Computed values

According to HSE06, KBS₂ (112̄0) in R3̄c (t_film = 7.8 Å) has an ionization energy of 4.7 eV.

According to TASK, NbSe₂I₂ in C2/m has a computed minimum direct band gap of 1.566 eV.

According to GGA-PBEsol, Hf_W (site 3 of 3) in Ti₅W₃C₄ in R3m (1 out of 12) has a substitution energy of -0.7 eV.

According to r²SCAN, Ga_Al in InAlB₄N₆ in P3m1 (1 out of 4) has a computed widest gap in the density of states around EF of 0.364 eV and a computed energy separation between the highest filled and lowest empty states of 0.364 eV.

According to GGA-PBEsol, Ge substituting for Bi in Y2BiO2 in I4/mmm (1 in 5) has a substitution energy of 1.1 eV.

At the GGA-PBEsol level, La4Y2PSb5 in P-1 shows a V/N of 31 Å3/atom.

At the r2SCAN+rVV10 level, Mo substituting for W (next to 2 S and 4 Se) in W3ReSSe7 in P1 (1 in 6) (remark: doubtful: the cells may differ in a second way, such as a distortion that only some of them made, so their differences needn't come from the stated change) shows an electronic DOS in a window of about ±0.4 eV centered on the Fermi energy of 0.168 states/eV per atom.

At the GGA-PBEsol level, TiAgAl₂ (110) in P4mm (t_film = 10.5 Å) shows an electronic DOS in a window of about ±0.2 eV centered on the Fermi energy of 0.655 states/eV per atom.

At the r²SCAN level, Cd₃SSeTe (010) in Cc (t_film = 3.8 Å) shows an ionization energy of 5.8 eV.

At the r2SCAN+rVV10 level, YZr₂N₃ in I4/mmm shows an electronic DOS in a window of about ±0.4 eV centered on the Fermi energy of 0.255 states/eV per atom.

According to BEEF-vdW, Ir₄CoAl₅ (110) in P4/mmm (t_film = 8.4 Å) has an electronic DOS in a window of about ±0.2 eV centered on the Fermi energy of 0.467 states/eV per atom and a spin polarization P close to the Fermi level of -11.08 %.

According to BEEF-vdW, Oᵢ⁰ in SrIn₅ in P6/mmm (Sr-rich environment, 36 atoms per supercell) (remark: doubtful: it includes the strain energy of another functional's geometry) has a defect formation enthalpy ΔHf of -2.6 eV.

At the HSE06 level, ZrVS₄ (010) in Pc (t_film = 12.0 Å) (remark: doubtful) shows a computed energy gap of 0.5 eV.

At the r2SCAN+SOC level, Cd substituting for Pd in PdSe2 in Pa-3 (1 in 8) shows an electronic DOS in a window of about ±0.4 eV centered on the Fermi energy of 0.525 states/eV per atom.

At the GGA-PBEsol level, Ca_Sr⁰ in SrCaPd₄In₂ in P6̄m2 (cell size N_atoms = 32) shows an electronic DOS in a window of about ±0.4 eV centered on the Fermi energy of 0.464 states/eV per atom.

According to GGA-PBEsol, the (11-20) surface of InCrO2 in R-3m (6.0 Å film) has an E_surf of 1.4 J m-2.

At the HSE06 level, the (11-20) surface of LaNiCuGa in R3m (4.2 Å film) shows a work function Φ of 3.7 eV.

At the HSE06 level, Sb_V in orthorhombic V₂O₅ in Pmmn (1 out of 8) shows a computed widest gap in the density of states around EF of 2.984 eV and a computed energy separation between the highest filled and lowest empty states of 2.984 eV. As measured, undoped V2O5 (orthorhombic Pmmn) has an optical gap of 2.11 eV (powder, 300 K, UV-vis diffuse reflectance).

At the GGA-PBEsol level, Sc₂Ni₃Zn (101̄0) in P6₃/mmc (t_film = 12.9 Å) shows an E_surf of 1.9 J m-2.

According to BEEF-vdW, a neutral Si vacancy (next to 2 Ge and 2 Si) in Si4Ge3Sn in Cmm2 (32-atom cell) has a computed energy separation between the highest filled and lowest empty states of 0.000 eV.

At the GGA-PBEsol level, La₆In₂Al (101̄0) in P6̄2m (t_film = 21.9 Å) shows an E_surf of 1.0 J m-2.

At the LDA level, Cr₅Mn (110) in C2/m (t_film = 10.6 Å) shows a computed energy gap of 0.0 eV.

According to AM05, Cᵢ⁰ in Ti₂CSi MAX phase (32-atom cell, chemical potentials of the pure elements) (remark: doubtful: it includes the strain energy of another functional's geometry) has a defect formation enthalpy ΔHf of 0.8 eV.

According to r²SCAN, Va_Hf⁰ (site 4 of 4) in Hf₄SnS₇Se₃ in P3m1 (45-atom cell, chemical potentials of the pure elements) (remark: doubtful: it includes the strain energy of another functional's geometry) has a defect formation enthalpy ΔHf of 8.3 eV.